crystal; symmetry; case; measured; functional; remark; result
hafnium monosilicide; Cmmm; relaxed from orthorhombic Amm2; HfSi (Pnma): formation enthalpy = -142 kJ/mol, or -0.737 eV/atom (298 K); DFT (PBE); -; formation energy from the elements -0.46 eV/atom
InGaSSe; P-6m2; -; -; rVV10; -; "hole effective mass m_h* harmonically averaged over directions 0.119 m_0; G_Hill 15.95 GPa; Young's modulus (Voigt–Reuss–Hill average) 40.82 GPa; elastic stiffness c11 77.24 GPa; elastic stiffness c12 23.99 GPa"
double perovskite strontium magnesium tungstate; I4/m; -; band gap = 3.6 eV (powder, diffuse reflectance); HSE06@PBE; -; calculated band-gap energy 4.81 eV
Mo3ReS8; Imm2; under biaxial strain of +2% in the (001) plane, other dimensions fixed; -; PBE+D3(BJ); -; "nearest-neighbor distance averaged over all atoms 2.395 Å; shortest Re nearest-neighbour distance 2.369 Å; longest Re bond length in the first coordination shell 2.409 Å"
MgSn2O3; P21/m; +2.4% uniaxial strain along [010]; -; HSE06@PBE; -; calculated E_g (direct) 2.027 eV
NbTiSi2; P-6m2; -; -; SCAN; -; formation energy from the elements -0.39 eV/atom
VCoSi; F-43m; -; -; DFT (PBE); -; "hole effective mass m_h* harmonically averaged over directions 0.715 m_0; G_Hill 105.1 GPa; Young's modulus (Voigt–Reuss–Hill average) 266.7 GPa; elastic stiffness c11 319.6 GPa; elastic stiffness c12 129.0 GPa"
MgMn6Sn6; P6/mmm; -; -; MACE-MPA-0 (machine-learned potential); -; V/N 18.2 Å³ per atom
ordered Mg0.5Zn0.5O; P4/mmm; +2% [100] uniaxial strain; -; rigid-ion Morse (force field); without LO-TO splitting; top zone-centre optical mode 662 cm^-1
titanium(IV) oxide; P3121; +1% [11-20] uniaxial strain, lateral dimensions fixed; unstrained TiO2 (anatase, I41/amd): hole mass = 0.8 m_e (298 K); DFT (r2SCAN); doubtful; hole effective mass m_h* harmonically averaged over directions 1.707 m_0
TlRbSn2I6; P4/mmm; same cell size and shape as CsRbSn2I6; -; DFT (PBEsol); -; calculated band-gap energy 0.24 eV
SrLaInO4; I4mm; -; -; DFT (PBE); -; calculated E_g (direct) 3.333 eV
AgNiSn; I4/mmm; -; -; DFT (PBE); -; electronic DOS in a window of about ±0.2 eV centered on the Fermi energy 0.402 states/eV per atom
niobium(III) nitride; P63mc; -; NbN (hexagonal): formation enthalpy = -56.8 kcal/mol; DFT (PBE); -; formation energy from the elements -0.75 eV/atom
LaYAl2O6; I-42m; -; -; revTPSS; -; m_e* 0.59 m_0
indium trifluoride; R-3c; -; a = 5.41, c = 14.377 Å (diffraction), density = 4.39 g/cm³ (hexagonal, 298 K); DFT (r2SCAN); -; "a-axis length 5.246 Å; c-axis length 14.71 Å; ρ 4.884 g/cc; nearest-neighbor distance averaged over all atoms 2.083 Å"